According to r²SCAN, half-Heusler CoHfSb in F-43m has a volume per atom of 18.3 A^3/atom. According to r2SCAN+D3, B4Be4Na2O11 in P1 has a volume per atom of 9.4 A^3/atom. At the r²SCAN level, CsCl-type AgLa in Pm-3m shows a volume per atom of 27.9 A^3/atom. In experiments on it, the volume is 26.58 Å³/atom (diffraction). According to rVV10, CrB in Cmcm has a volume per atom of 8.4 A^3/atom. Experimentally, it has a volume of 8.55 Å³/atom (diffraction).